Simulation summary

GeSe (space group I4/m) by optPBE-vdW -> volume 30.0 Å³ per atom [measured: GeSe (Pnma): volume = 22.91 Å³/atom (diffraction)]
Al$_4$Ni (space group R$\bar{3}$m, No. 166), on the lattice of AgAl4 by r2SCAN -> lowest optical phonon at the zone centre (negative if imaginary) 77.24 cm⁻¹
ordered Cs$_{0.5}$Rb$_{0.5}$AlS$_2$ (space group C2, No. 5) by r2SCAN -> mean electronic relative permittivity 3.235, long-wavelength refractive index (mean over directions) 1.798
ordered Mg$_{0.25}$Cd$_{0.5}$Hg$_{0.25}$Se (space group I$\bar{4}$2m, No. 121), +1.2% biaxial strain in the (001) plane by HSE06 -> calculated smallest direct gap 1.480 eV, energy relative to the unstrained cell 1.140 meV/atom, mean in-plane stress, positive in tension 0.532 GPa